First-principles data

SnGeO$_4$ (#113)
functional: PBE0@PBE
theoretical bandgap: 3.5 eV

Si$_3$Ge$_5$ (#215)
functional: r²SCAN
theoretical bandgap: 0.6 eV

LiCrPBr (P3m1), (11-20) surface, 3.5 Å film
functional: PBE
theoretical bandgap: 0.0 eV

ilmenite-type LiNbO$_3$
functional: LAK
theoretical bandgap: 4.5 eV
experimental value: LiNbO3 (R3c): optical gap 3.8 eV (optical absorption)

rock-salt ScP (Fm-3m), (001) surface, 10.6 Å film
functional: BLYP
theoretical bandgap: 0.0 eV
experimental value: bulk ScP (Fm-3m): band gap 1.1 eV

PbGeSi$_6$C$_6$Sn$_2$ (#6)
functional: rSCAN
theoretical bandgap: 0.0 eV

HfSiO4 (Cmmm), (010) surface, 9.8 Å film
functional: HSE06@PBE
theoretical bandgap: 3.0 eV
experimental value: bulk HfSiO4 (amorphous): band gap 6.0 eV

Mg$_2$ZnO$_3$ (#164)
functional: HSE06@PBE
theoretical bandgap: 5.3 eV

(11$\bar{2}$0) Ge$_5$Sn surface (#156), H-terminated 8.2 Å slab
functional: PBEsol
theoretical bandgap: 0.8 eV

Ta$_2$NbWCo$_{12}$ (#139)
functional: r²SCAN
theoretical bandgap: 0.0 eV

CdCl$_2$ (#166), two-dimensional structure, 4L
functional: PBE+D3(BJ)
theoretical bandgap: 3.6 eV
experimental value: bulk CdCl2 (R-3m): band gap 6.4 eV (single crystal, near-normal-incidence reflectance)

GaSe (P63/mmc), (10-10) surface, 6.5 Å film
functional: revPBE+D3(BJ)
theoretical bandgap: 0.0 eV
experimental value: bulk GaSe (layered): band gap 2.05 eV

(101) KFe$_2$As$_2$ surface (#139), 7.1 Å thick film
functional: RPBE
theoretical bandgap: 0.0 eV
experimental value: bulk KFe2As2 (I4/mmm): band gap 0 eV (a metal, no gap)

V$_3$B$_2$ (#127)
functional: r²SCAN
theoretical bandgap: 0.0 eV
experimental value: band gap 0 eV (metallic, no gap)

Cs2SiCl3F3 (Fmm2)
functional: PBEsol
theoretical bandgap: 4.6 eV

AuTeI (P21/c)
functional: PBEsol
theoretical bandgap: 0.9 eV
experimental value: optical gap 0.9 eV (approximate value, spectral reflectance)